Compound, Space group, Method, Spin moment of copper [Bohr magnetons], experimental value
triclinic CuO4W, "P-1, #2", LDA, 0.49, ordered moment = 0.67 μB (for Cu)